Compound; Space group; Case; Functional; Remark; Calculated energy band gap [eV]; measured
B6 Nd1; Pm-3m; -; r2SCAN+D4; 4f levels left out; 0.00; -
B2 CsAu; -; -; B3LYP; -; 2.01; optical gap 2.6 eV (optical absorption)
Ga4 S7 Sn1; Pc; structure relaxed at the r²SCAN level; CAM-B3LYP; -; 5.96; band gap 3.1 eV (monoclinic)
cubic BaF2; Fm-3m; -; revPBE; -; 6.83; band gap 10.6 eV (probably a direct gap, at 298 K, by two-photon absorption)
Ag1 O3 Ta1; R3c; structure relaxed at the r²SCAN level; evGW0; -; 3.99; -
Ba2 In1 Se5 Sm1; Cmc21; -; vdW-DF3-opt2; 4f levels left out; 0.94; -
LiIO3; P63; -; PBEsol; -; 3.37; band gap 4.43 eV (experimental indirect gap at room temperature)
Cl3 Re1; R-3m; -; HSE06, corrected for spin-orbit coupling; it relaxed far from the starting structure; 1.74; -
demicheleite-(Cl) (BiSCl); Pnma; based on the r²SCAN-rVV10 crystal structure; r2SCAN0; -; 3.43; band gap 1.9 eV (powder)
Cl1 O3 Pb1 V1; Pnma; -; r2SCAN0; -; 4.31; band gap 2.25 eV (powder, diffuse reflectance)
CaTa2O6; Pnma; -; B3LYP; -; 5.33; CaTa2O6 (phase not stated): band gap 4.0 eV
ZnS2; Pa-3; on the r2SCAN structure; G0W0@r2SCAN; -; 2.71; band gap 2.7 eV
Ba2NiWO6; Fm-3m; -; r2SCAN0; -; 5.72; band gap 3.2 eV (powder, UV-visible diffuse reflectance)
CdIn2S4; Fd-3m; on the r2SCAN structure; DD-RSH-CAM with spin-orbit coupling; -; 2.59; band gap 2.28 eV (spinel, 300 K, indirect, allowed, optical)
Bi2 O6 Sr1; P-31m; structure relaxed at the r²SCAN level; HSE06; -; 2.76; optical gap 1.93 eV (diffuse reflectance)
Nd2 O7 Ti2; P21; -; r2SCAN+D3; 4f levels left out; 3.36; -
PbBiO2Cl; Cmcm; on the r2SCAN structure; QSGW with the vertex; -; 4.02; optical gap 2.45 eV (at an unstated temperature, by diffuse reflectance, on a powder)
PdTe2; P-3m1; -; RPBE; -; 0.00; band gap 0 eV (C6, a metal, no gap)
Cl1 Li1 O4; Pnma; -; HSE06+D3; -; 8.64; -
diamond (C); -; -; B3LYP; -; 5.98; band gap 5.4 eV (diamond, 0 K)
Sr2Bi2O5; Pnma; -; r2SCAN; -; 2.66; -
B1 Sb1; F-43m; -; r2SCAN0; -; 1.92; -
olivine-type LiMgPO4; -; -; BLYP; -; 5.46; -
orthorhombic DyFeO3; -; -; r2SCAN+rVV10; 4f levels left out; 1.62; DyFeO3 (Pnma): band gap 2.1 eV (nanostructure)
K2 Se6 Sn2 Zn1; P4/ncc; -; HSEsol; -; 2.54; K2 Se6 Sn2 Zn1 (tetragonal): band gap 1.71 eV
Na3As-type Na3Sb; -; based on the r²SCAN-rVV10 crystal structure; HSE06; -; 1.02; band gap 1.1 eV (hexagonal, Na3As type, n-type)
Zn3P2S8; P-4n2; on the r2SCAN structure; HSE06 with spin-orbit coupling; -; 3.46; band gap 3.12 eV (optical)
Cs1 N1 O3; P31; -; HSE06+D3; -; 5.58; -
Pb7O4(BO3)Br3; C2/c; -; HSEsol; -; 2.68; -
Ba6Al4(B6O13)(B6O14)(BO3)2; P-1; -; MS2; -; 4.94; -
Ag1 K2 S4 V1; Fddd; based on the r²SCAN-rVV10 crystal structure; r2SCANh; -; 2.20; -
trigonal Te; P3121; based on the r²SCAN-rVV10 crystal structure; DD-RSH-CAM; without spin–orbit coupling, which may invert its bands; 0.41; band gap 0.33 eV (bulk)